With SevenNet-l3i5 (machine-learned potential), we obtain for Ba2YCu3O8 (P4/mmm, tetragonal) a V/N of 12.8 Å³/atom.
With LDA, we obtain for cesium tin(IV) iodide (Cs2SnI6) (Fm-3m, cubic) a V/N of 40.4 Å³/atom. As measured, it has a volume of 43.67 Å³/atom (293 K, diffraction).
Calculations on K2Ca2Cl5Br (Cmmm, orthorhombic) with GGA-PBEsol yield a V/N of 31.0 Å³/atom.
Calculations on Ti2Re2SSe7 (P3m1, trigonal) with rev-vdW-DF2 yield a V/N of 20.8 Å³/atom.
Calculations on Mg2PtPb (P63/mmc) (at 2 GPa) with PET-OMat-S (machine-learned potential) yield a V/N of 20.5 Å³/atom.
Calculations on NbHf7Si8 (Pmmm, orthorhombic) with PET-OMAD-S (machine-learned potential) yield a V/N of 17.0 Å³/atom.
With AM05, we obtain for fcc Fe (Fm-3m) (remark: not the ground state; doubtful) a V/N of 9.8 Å³/atom. Experiment gives it a volume of 11.89 Å³/atom (diffraction).
With PBE+D3(BJ), we obtain for orthorhombic tungsten ditelluride (-1% uniaxial strain along [010]) a V/N of 24.7 Å³/atom.